Simulation summary

DFT (r2SCAN) run on WC-type ZrS in P-6m2, -1% biaxial strain in the (10-10) plane finished: volume = 17.7 Å3/atom [expt.: unstrained ZrS (P4/nmm): volume 19.88 Å³/atom (diffraction)]